Simulation summary

| compound | symmetry | system | theory | remark | result | experiment |
|---|---|---|---|---|---|---|
| Y3InO6 | Ia-3, cubic | - | r²SCAN0 | - | volume 14.3 Å³/atom | - |
| ordered Hg0.25Zn0.75Te | I-42m, tetragonal | - | DFT (r2SCAN) | - | electronic permittivity by r2SCAN 8.87 | - |
| KBa12Ag5 | Immm, orthorhombic | - | DFT (r2SCAN) | the magnetic order is undecided | largest atomic moment 0.03 μB; magnetisation 0.02 T; size of the spin polarisation at Fermi level 3 % | - |
| Ba4GaTaO8 | Cmmm, orthorhombic | - | hybrid DFT (HSE06) | - | highest vibration at Γ, without the longitudinal shift, in HSE06 776 cm⁻¹; strength of the strongest infrared line in HSE06 2872 km/mol per formula unit; strength per volume of all the infrared lines in HSE06 58.27 km/mol per Å³; share of the strongest infrared line in the strength of all, in HSE06 23 %; frequency of the strongest infrared line in HSE06 364 cm⁻¹ | - |
| inverse perovskite La3InN | - | - | r²SCAN+rVV10 | - | volume 26.8 Å³/atom | volume 26.96 Å³/atom (diffraction) |
| Mg3SnO | Pm-3m, cubic | (210) slab | DFT (r2SCAN) | - | surface energy 0.80 J/m2 | - |
| Sb2TeBr | R-3m | (0001) surface | r²SCAN+rVV10 | - | ionization energy 4.20 eV | - |
| Ga2SbSe4 | P4/nnc, tetragonal | - | G0W0 with spin-orbit coupling | - | calculated band gap 2.64 eV | - |
| SrZnSnSe4 | Ama2, orthorhombic | - | DFT (r2SCAN) | - | lattice thermal conductivity along a at 300 K by the Boltzmann equation in r2SCAN 1.14 W/(m K); lattice thermal conductivity along b at 300 K by the Boltzmann equation in r2SCAN 1.40 W/(m K); lattice thermal conductivity along c at 300 K by the Boltzmann equation in r2SCAN 1.78 W/(m K); free path beyond which half of the heat is carried at 300 K by the Boltzmann equation in r2SCAN 27.8 nm; mean lattice thermal conductivity with one isotope of each element at 300 K by the Boltzmann equation in r2SCAN 1.45 W/(m K); share of the heat-carrying phonons' scattering that is by four-phonon collisions at 300 K by the Boltzmann equation in r2SCAN 6.4 % | - |
| Zr6Rh7Al16 | Fm-3m, cubic | - | DFT (r2SCAN) | - | volume 15.9 Å³/atom | - |
| LaRhSe3 | Pnma | - | r²SCAN+rVV10 | - | lattice thermal conductivity along a at 300 K by the Boltzmann equation in r2SCAN 2.88 W/(m K); lattice thermal conductivity along b at 300 K by the Boltzmann equation in r2SCAN 7.44 W/(m K); lattice thermal conductivity along c at 300 K by the Boltzmann equation in r2SCAN 2.19 W/(m K); free path beyond which half of the heat is carried at 300 K by the Boltzmann equation in r2SCAN 25.5 nm; mean lattice thermal conductivity with one isotope of each element at 300 K by the Boltzmann equation in r2SCAN 4.26 W/(m K); share of the heat-carrying phonons' scattering that is by four-phonon collisions at 300 K by the Boltzmann equation in r2SCAN 6.6 % | - |
| CuMg14AlO16 | Pmmm | - | hybrid DFT (HSE06) | - | density 3.84 g/cm³; energy above competing phases 50 meV/atom | - |
| Ba3Zn3(TeO6)(PO4)2 | P321 | temperature: 300 | hybrid DFT (HSE06) | - | lattice thermal conductivity in its best direction at 300 K by the Boltzmann equation in HSE06 2.16 W/(m K); mean lattice thermal conductivity with one isotope of each element at 300 K by the Boltzmann equation in HSE06 1.56 W/(m K); share of the heat-carrying phonons' scattering that is by four-phonon collisions at 300 K by the Boltzmann equation in HSE06 14.6 %; free path beyond which half of the heat is carried at 300 K by the Boltzmann equation in HSE06 26.3 nm; lattice thermal conductivity along a at 300 K by the Boltzmann equation in HSE06 1.24 W/(m K); lattice thermal conductivity along b at 300 K by the Boltzmann equation in HSE06 1.24 W/(m K) | - |
| Au2GaAlO4 | P-3m1, trigonal | - | DFT (r2SCAN) | - | net magnetic moment 0.00 μB/atom | - |
| ZnTe (zinc telluride) | - | - | DFT (r2SCAN) | - | lattice thermal conductivity in its best direction at 300 K by the Boltzmann equation in r2SCAN 18.97 W/(m K); rise in the lattice thermal conductivity in r2SCAN at 300 K with one isotope of each element 4.2 % | - |
| MgHgGe2P4 | I-4, tetragonal | temperature: 300 | hybrid DFT (HSE06) | - | lattice thermal conductivity in its best direction at 300 K by the Boltzmann equation in HSE06 7.38 W/(m K); mean lattice thermal conductivity with one isotope of each element at 300 K by the Boltzmann equation in HSE06 7.29 W/(m K); share of the heat-carrying phonons' scattering that is by four-phonon collisions at 300 K by the Boltzmann equation in HSE06 14.0 %; free path beyond which half of the heat is carried at 300 K by the Boltzmann equation in HSE06 186.6 nm; lattice thermal conductivity along a at 300 K by the Boltzmann equation in HSE06 7.38 W/(m K); lattice thermal conductivity along b at 300 K by the Boltzmann equation in HSE06 7.38 W/(m K) | - |
| ScReAl | Imma, orthorhombic | - | DFT (r2SCAN) | - | volume 17.1 Å³/atom | - |
| MgScAlO4 | R3m, rhombohedral | - | DFT (r2SCAN) | - | shear modulus 81 GPa; Young's modulus 211 GPa | - |
| MnIr5 | P2/m, monoclinic | - | r²SCAN, from the optical spectrum | - | plasma energy of the free electrons 5.64 eV | - |
| LiY3Te4 | I4/mmm, tetragonal | (001) slab | DFT-PBEsol | - | surface energy 0.42 J/m2 | - |
| KTlBr4 | Pnna, orthorhombic | - | hybrid DFT (HSE06) | - | formation energy -1.06 eV/atom | - |
| In3VO6 | R-3 | - | r²SCAN+U | the magnetic order is undecided | net magnetic moment 0.20 μB/atom | - |
| ZrCuSiAs-type LaZnAsO | - | - | perturbation theory (r²SCAN) | - | electronic permittivity, as AMSET was given it 8.8 | - |
| Cu2HgSiTeS3 | Cm, monoclinic | - | r²SCANh | - | calculated band gap 1.14 eV | - |